[GGA-PBE] CuBiS2 (Pnma), +1.2% biaxial strain in the (001) plane: volume = 23 Å³/atom; vs expt.: unstrained CuBiS2 (Pnma): volume 21.81 Å³/atom (diffraction)
[r²SCAN] Mg3SiSe (P3m1, trigonal): density = 2.696 g/cm³, mean distance to the nearest neighbour = 2.639 Å, lattice constant a = 4.267 Å, lattice constant c = 7.031 Å, mean distance from the Mg site to its first shell of neighbours = 3.032 Å
[GGA-PBE] CuCo3 (P-6m2, hexagonal), shear strain of +2.25% between the [1-100] and [0001] directions: mean distance to the nearest neighbour = 2.457 Å, shortest distance from Cu to its first shell of neighbours = 2.499 Å, longest distance from Cu to its first shell of neighbours = 2.610 Å
[GGA-PBEsol] SmBCO (Ba2SmCu3O7): longest distance from Sm to its first shell of neighbours = 2.419 Å